First-principles data

PBE+D3(BJ) gives AlIn₅As₆ (space group Cm, No. 8) (+2% uniaxial strain along [010]) a volume of 27.9 Å³/atom.
PET-OMAD-S (machine-learned potential) gives ordered GaAs₀.₆Sb₀.₄ (space group Cm, No. 8) (-1.5% biaxial strain in the (001) plane) a volume of 24.5 Å³/atom.
LDA gives AgBiPI (space group Pm, No. 6) (at 1.5 GPa) a volume of 24.9 Å³/atom.
SevenNet-0 (machine-learned potential) gives SnHfO₄ (space group P-42₁m, No. 113) (+1.5% uniaxial strain along [110]) a volume of 12.8 Å³/atom.
PBE predicts that GaAl₂NSb₂ (space group Imm2, No. 44) has a volume of 22.3 Å³/atom.
PBE gives IrSeTe (space group Pmn21) a volume of 22.3 Å³/atom.
PBE predicts that CoN (cobalt mononitride) (space group F-43m, No. 216) has a volume of 9.6 Å³/atom.
r²SCAN gives Hf₂ZrSiO₈ (space group I-4m2, No. 119) (-1.5% biaxial strain in the (001) plane) a volume of 11.7 Å³/atom.
PBE gives Li2BiNbO6 (space group R-3) a volume of 12.0 Å³/atom.
PET-OMAD-S (machine-learned potential) predicts that PbSn₄Se₅ (space group I4/mmm, No. 139) (+2.4% uniaxial strain along [100]) has a volume of 26.9 Å³/atom.
MACE-MPA-0 (machine-learned potential) predicts that GeSi₂N₄ (space group R3m, No. 160) (at 16 GPa) has a volume of 8.5 Å³/atom.
GFN1-xTB (tight binding) predicts that InGaP2 (space group P3m1) has a volume of 24.1 Å³/atom.
As measured, CoSi2 (Fm-3m) has a volume of 12.87 Å³/atom (diffraction). PET-OMat-S (machine-learned potential) predicts that fluorite-type CoSi2 (space group Fm-3m) has a volume of 12.8 Å³/atom.
r²SCAN predicts that TiHfCN (space group P4/mmm, No. 123) (-1.6% biaxial strain in the (100) plane) has a volume of 10.8 Å³/atom.
SevenNet-l3i5 (machine-learned potential) gives Mn2HfTiO6 (space group R3) (-1% biaxial strain in the (0001) plane) a volume of 11.6 Å³/atom.
PET-MAD-S 1.6 (machine-learned potential) gives Pd₃Cu₃Sn₂ (space group R-3m, No. 166) (at 8 GPa) a volume of 14.2 Å³/atom.
PBE gives Re₆IrPd (space group P-6m2, No. 187) a volume of 14.8 Å³/atom.
PBEsol gives ordered Sn₀.₁Si₀.₄Ge₀.₅ (space group I-4m2, No. 119) (-0.5% uniaxial strain along [110]) a volume of 22.5 Å³/atom.
r²SCAN predicts that Pb2HfTiO6 (space group Pmm2) (+1% biaxial strain in the (001) plane) has a volume of 13.7 Å³/atom.
PET-OMat-S (machine-learned potential) predicts that MoSi2C3 (space group P3m1) (+0.5% biaxial strain in the (0001) plane) has a volume of 11.3 Å³/atom.
Experiment gives CaRuO3 (Pnma) a volume of 11.29 Å³/atom (diffraction). PBEsol gives post-perovskite calcium ruthenium trioxide a volume of 10.9 Å³/atom.
PBEsol gives ordered Cd₃P₀.₅As₁.₅ (space group R-3m, No. 166) a volume of 24.7 Å³/atom.
Measurements on ZrNi2 (Fd-3m) find a volume of 13.78 Å³/atom (diffraction). r²SCAN gives ZrNi2 (space group Fd-3m) a volume of 13.8 Å³/atom.
PBEsol predicts that NiCu₃Al₄ (space group P4/mmm, No. 123) (-1.5% biaxial strain in the (110) plane) has a volume of 12.4 Å³/atom.
PBE gives Sr₃HfTi₂O₉ (space group P4/mmm, No. 123) a volume of 12.9 Å³/atom.
WC predicts that Ba₂LaSbO₆ (space group C2/m, No. 12) has a volume of 16.2 Å³/atom.
Experimentally, NiMnSb (F-43m) has a volume of 17.23 Å³/atom (diffraction). LDA predicts that half-Heusler NiMnSb (space group F-43m) has a volume of 16.0 Å³/atom.
When ZrO2 (P21/c) is measured, the volume is 11.74 Å³/atom (diffraction). LDA predicts that anatase-type ZrO2 (space group I41/amd) has a volume of 13.9 Å³/atom.
Measurements on La2O2Se (P-3m1) find a volume of 20.44 Å³/atom (diffraction). r²SCAN+D3(BJ) gives La₂O₂Se (lanthanum oxyselenide) (space group P-3m1, No. 164) a volume of 20.5 Å³/atom.
PET-MAD-S 1.6 (machine-learned potential) predicts that HfZrTiGeO₈ (space group I-4, No. 82) (-0.75% uniaxial strain along [001]) has a volume of 10.5 Å³/atom.
PBEsol predicts that AgCu₂Sn (space group P3m1, No. 156) has a volume of 16.3 Å³/atom.
PBEsol gives ordered Sc₀.₈₇₅Al₀.₁₂₅N (space group Fmm2, No. 42) a volume of 12.7 Å³/atom.